Simulation summary

| Crystal | Symmetry | Method | Result | experimental value |
|---|---|---|---|---|
| AlV$_2$C | R-3m, No. 166 | DFT-PBEsol | N(E) within ~0.2 eV of E$_F$ 0.809 states/eV per atom; Fermi velocity averaged over the Fermi surface 2.511 10⁵ m/s; Voigt–Reuss–Hill shear modulus 74.63 GPa; VRH Young's modulus 195.9 GPa; stiffness matrix element C11 343.4 GPa; stiffness matrix element C12 84.55 GPa | AlV2C (P63/mmc): shear modulus = 116 GPa, Young's modulus = 277 GPa (polycrystal, ultrasonic speeds of sound) |
| Ga$_5$Mg | P-62m, No. 189 | SevenNet-0 (machine-learned potential) | E$_f$ -0.04 eV/atom | - |
| Ga$_2$Zn$_2$ScY | P-3m1, No. 164 | r2SCAN+SOC | E$_f$ -0.64 eV/atom | - |
| Zn$_2$Cd$_2$Se$_3$Te | C2, No. 5 | DFT-r2SCAN | volume 27.0 Å³ per atom | - |
| SnCuAu$_2$Sr | I-4m2, No. 119 | DFT-PBEsol | E$_f$ -0.43 eV/atom | - |
| Ni$_2$W$_3$Ta | Fmm2, No. 42 | DFT-HSE06 | volume 14.3 Å³ per atom | - |
| TaNaO$_2$ | P6$_3$/mmc, No. 194 | LDA (VWN) | electron effective mass 3.35 m_e | - |
| HfZr3N4Se2 | Cm | DD-RSH-CAM | calculated band-gap energy 1.25 eV | - |